orthorhombic Y<sub>2</sub>Rh<sub>3</sub>Sn<sub>5</sub> intermetallic (Cmc2<sub>1</sub>) by PBEsol → bulk modulus 114 GPa
cubic aluminum selenide (Al<sub>5</sub>Se<sub>8</sub>) (F-43m), (311) facet by r2SCAN → surface energy 0.2 J/m2
monoclinic Cs<sub>3</sub>GeTe<sub>3</sub>(100) surface (C2/c) by r2SCAN+rVV10 → surface energy 0.3 J/m2
trigonal Mg<sub>3</sub>Au intermetallic (P-3c1) by r2SCAN → bulk modulus 64 GPa
tetragonal Na<sub>8</sub>TbPaMo<sub>8</sub>O<sub>32</sub>(301) surface (I-4) by r2SCAN (remark: perhaps lowered by a distortion) → surface energy 0.5 J/m2
tetragonal MgGa<sub>2</sub>GeN<sub>4</sub> (I-42m) by LDA → bulk modulus 185 GPa
triclinic cobalt gold oxide (CoAu<sub>2</sub>O<sub>5</sub>) (P-1), (001) facet by r2SCAN → work function 6.7 eV
monoclinic Sr<sub>2</sub>CuSn<sub>3</sub> intermetallic (Cm) by r2SCAN → net moment 0.0 μB/atom
orthorhombic barium copper scandium sulfide (BaCuScS<sub>3</sub>) (Cmcm) by HSE06 → calculated least direct gap 2.04 eV, calculated band gap with spin-orbit coupling 1.80 eV, density 4.43 g/cm³, energy above competing phases -58 meV/atom; vs experimental value: band gap = 2.06 eV (powder, diffuse reflection spectroscopy), optical gap = 2.06 eV (at an unstated temperature, by diffuse reflectance, on a powder)
hexagonal Hf<sub>3</sub>Co<sub>2</sub>Zn<sub>3</sub> intermetallic (P-62m) by r2SCAN → calculated band gap 0.0 eV
tetragonal Ag<sub>8</sub>Cu<sub>8</sub>Hg<sub>7</sub>CoGe<sub>8</sub>S<sub>32</sub> (I-4) by r2SCAN → calculated band gap 0.4 eV
ScWN3 (R3c), interstitial He by r2SCAN → binding energy of one added He atom -1.43 eV, volume that one added He atom takes up 5.9 Å³, change of the cell's net moment with one He atom added 0.00 μB
triclinic hafnium zirconium tungsten oxide (Hf<sub>14</sub>ZrWO<sub>32</sub>) (P1) by r2SCAN → bulk modulus 214 GPa
rhombohedral BiSc<sub>3</sub>(BO<sub>3</sub>)<sub>4</sub> (R32), point defect V<sub>B</sub><sup>×</sup>, B-rich regime by r2SCAN+rVV10 → defect formation energy 9.2 eV
rhombohedral ordered Mg<sub>0.5</sub>Cd<sub>0.5</sub>TiO<sub>3</sub> (R3) by r2SCAN → calculated band gap 3.6 eV
cubic lanthanum palladium oxide (La<sub>2</sub>Pd<sub>2</sub>O<sub>7</sub>) (Fd-3m) by r2SCAN → net moment 0.0 μB/atom
monoclinic ZrSbSe (C2/m) by HSE06 with spin-orbit coupling → narrowing of HSE06's band gap by spin-orbit coupling 0.00 eV
Cs2GeO2Se (P21/c), (001) surface by r2SCAN+rVV10 → semilocal ionisation energy 4.76 eV, semilocal electron affinity 1.52 eV
gamma-pentaniobium trisilicide by r2SCAN → volume 16 Å³/atom; vs experimental value: Nb5Si3 (I4/mcm): volume = 15.91 Å³/atom (diffraction)
tetragonal barium rhodium germanide (BaRhGe<sub>3</sub>) (I4mm), (100) facet by r2SCAN → work function 3.5 eV
orthorhombic HfMoAl intermetallic (Cmcm), (131) facet by r2SCAN → surface energy 2.3 J/m2
La3Rh6Sb5 (Pmmn) by r2SCAN → bulk modulus 105 GPa
cubic Sr<sub>3</sub>Pd<sub>4</sub>In<sub>4</sub> intermetallic (I-43m) by r2SCAN → volume 26 Å³/atom
orthorhombic CaGa intermetallic (Cmcm) by r2SCAN → bulk modulus 39 GPa
orthorhombic lanthanum lead arsenide (La<sub>5</sub>Pb<sub>2</sub>As) (Pbam), (100) facet by r2SCAN+rVV10 → surface energy 0.9 J/m2
tetragonal ordered Cd<sub>0.75</sub>Zn<sub>0.25</sub>Se (I-42m) by r2SCAN+rVV10 → volume 27 Å³/atom
orthorhombic chromium iridium oxide (CrIrO<sub>4</sub>) (Cmmm), (010) facet by r2SCAN → surface energy 1.2 J/m2
tetragonal ordered Mg<sub>0.25</sub>Cd<sub>0.5</sub>Zn<sub>0.25</sub>Se (I-4) by first-order quasi-harmonic phonons in HSE06 (with r2SCAN's k-mesh correction) → volume at 300 K with vibrations by HSE06 26.95 Å³ per atom, share of the positive part of the expansion at 300 K that modes with a negative Grüneisen parameter cancel, by HSE06 30 %
cubic yttrium scandium oxide (Y<sub>3</sub>ScO<sub>6</sub>) (Ia-3) by r2SCAN → volume 14 Å³/atom
cubic magnesium molybdenum oxide (MgMo<sub>2</sub>O<sub>4</sub>) (F-43m), spin-paired calculation by r2SCAN+U → energy of formation -1.9 eV/atom
cubic ordered LiBa<sub>0.5</sub>Sr<sub>0.5</sub>H<sub>3</sub> (Fm-3m) by G0W0 with spin-orbit coupling → calculated band gap 4.1 eV
magnesium aluminum oxide spinel by PBEsol with ACBN0's U's → mean U of the most electronegative anion's p shell by ACBN0 9.8 eV